First-principles data

Sr5Hf2Ta11Fe8Ru4Sb13S5 [P-4m2, no. 115]
functional: r²SCAN
K0: 122 GPa

ZrIrBi [F-43m]
functional: r²SCAN+rVV10
K0: 151 GPa

Rb3KLi2Fe2F12 [Pn-3m]
functional: r²SCAN
K0: 51 GPa

K2NiTiO4 [Pca21, no. 29]
functional: r²SCAN+U
K0: 53 GPa

Fe2TaO5 [P-1, no. 2]
functional: r²SCAN+U
K0: 164 GPa

Ga3Mo4Se10S [P3, no. 143]
functional: r²SCAN+rVV10
K0: 41 GPa

ordered K0.5Na0.5VMoO6 [P1, no. 1]
functional: r²SCAN+rVV10
K0: 66 GPa

Ti2GaC MAX phase [P63/mmc]
functional: r²SCAN
K0: 151 GPa

LaPt2O4 [I41/a]
functional: r²SCAN
K0: 161 GPa

Li2TiO2 [R3m, no. 160]
functional: r²SCAN
K0: 120 GPa

Ca2Pd6C [Fm-3m, no. 225]
functional: r²SCAN
K0: 129 GPa

BSO4F [P3]
functional: r²SCAN
K0: 28 GPa

ZnB2Se4 [I-42m, no. 121]
functional: r²SCAN+rVV10
K0: 76 GPa

La2MgO4 [P42/ncm, no. 138]
functional: r²SCAN
K0: 126 GPa

ordered SrSnV2W0.5Mo0.5O11 [P1, no. 1]
functional: r²SCAN
K0: 59 GPa

moganite (SiO2)
functional: r²SCAN
K0: 26 GPa
expt.: SiO2 (rutile-type (stishovite), P42/mnm): bulk modulus = 309.9 GPa (300 K, X-ray diffraction in diamond anvil cell)

Bi8Fe5Cr3O24 [P1]
functional: r²SCAN+U
K0: 122 GPa

Ga4Te5 [R32, no. 155]
functional: r²SCAN+rVV10
K0: 25 GPa

Tl4TiSnO6 [P-1, no. 2]
functional: r²SCAN+U
K0: 32 GPa

Sr2TiO3 [Immm, no. 71]
functional: r²SCAN
K0: 105 GPa

CaPr3Zn2 [P4/mmm, no. 123]
functional: r²SCAN
K0: 36 GPa

B2AsP [P-4m2, no. 115]
functional: r²SCAN+rVV10
K0: 157 GPa

Cs4MgBi2 [P21/c, no. 14]
functional: r²SCAN
K0: 10 GPa

Ba4Sr4PbFe4Hf2O16Br6 [P-4m2, no. 115]
functional: r²SCAN+U
K0: 54 GPa